Simulation summary

DFT (PBE) run on tetragonal Hf₄MoPd in P4/mmm finished: V/N = 19.5 Å³/atom
r2SCAN+rVV10 run on β-TeI in C2/m finished: V/N = 39.6 Å³/atom [lab value: volume 37.97 Å³/atom (diffraction)]
r2SCAN meta-GGA run on orthorhombic BaNiP₂ in Cmcm finished: V/N = 22.1 Å³/atom
r2SCAN+rVV10 run on orthorhombic K₂CuP in Cmcm finished: V/N = 25.4 Å³/atom
r2SCAN+rVV10 run on tetragonal TlPSe₂S in P4₂/mnm finished: V/N = 28.1 Å³/atom
r2SCAN meta-GGA run on cubic LiPt₈Ga₁₆ in Fm3̄m finished: V/N = 16.9 Å³/atom
r2SCAN meta-GGA run on tetragonal LaScZn₂ in P4/mmm, treated as non-magnetic finished: V/N = 22.1 Å³/atom
r2SCAN meta-GGA run on tetragonal Na₂MgSnS₄ in I4̄ finished: V/N = 25.6 Å³/atom
r2SCAN+rVV10 run on tetragonal NaBe₄AlP₄ in I4̄m2 finished: V/N = 15.8 Å³/atom
DFT (PBEsol) run on cubic Cs₂ThCl₆ in Fm3̄m finished: V/N = 34.0 Å³/atom [lab value: Cs2ThCl6 (P-3m1): volume 33.68 Å³/atom (diffraction)]
r2SCAN meta-GGA run on rhombohedral Na₂(N₃)Cl in R3̄m finished: V/N = 17.3 Å³/atom
r2SCAN+rVV10 run on NaCl-type yttrium monoarsenide finished: V/N = 24.4 Å³/atom [lab value: volume 24.21 Å³/atom (diffraction)]
r2SCAN meta-GGA run on rhombohedral Sr₃GeS₄ in R3m finished: V/N = 26.9 Å³/atom
r2SCAN+rVV10 run on monoclinic KB₂F₇ in C2 finished: V/N = 13.5 Å³/atom
r2SCAN+rVV10 run on tetragonal SrOsB in P4/nmm finished: V/N = 23.8 Å³/atom
HSE06 hybrid DFT run on orthorhombic SrPb₂F₆ in Immm finished: V/N = 17.2 Å³/atom